Simulation summary

Ta₅Si (space group #10)
functional: PBEsol
volume per atom: 16.9 Å^3/atom

Al3InSb4 (space group P-43m)
functional: PBEsol
ω_max(Γ) of the simulation cell: 319.4 cm-1
excess enthalpy over a mechanical mixture of F4̄3m InSb and F4̄3m AlSb: 5.990 meV atom⁻¹

Tl₃BO₃ (space group #176)
functional: MACE-MPA-0+D3(BJ) (machine-learned potential)
volume per atom: 20.7 Å^3/atom
measured: volume = 20.09 Å³/atom (diffraction)

Co₂PdSi₂ (space group #127)
functional: HSE06
E_f: -0.35 eV per atom

ScWN₃ (space group #161)
functional: SevenNet-0 (machine-learned potential)
remark: doubtful: the cell is unstable against strain in DFT
second-order elastic constant C11: 217.2 GPa
second-order elastic constant C12: 144.3 GPa
second-order elastic constant C13: 97.57 GPa
second-order elastic constant C33: 206.5 GPa
second-order elastic constant C44: 12.22 GPa

MoPd4 (space group R-3m), -0.75% biaxial strain in the (0001) plane
functional: PBEsol
volume per atom: 14.5 Å^3/atom

Mg₂SiGePSb₃ (space group #1)
functional: HSEsol
volume per atom: 27.4 Å^3/atom

Hf₃Sc₂Zn (space group #123)
functional: r2SCAN
E_f: -0.01 eV per atom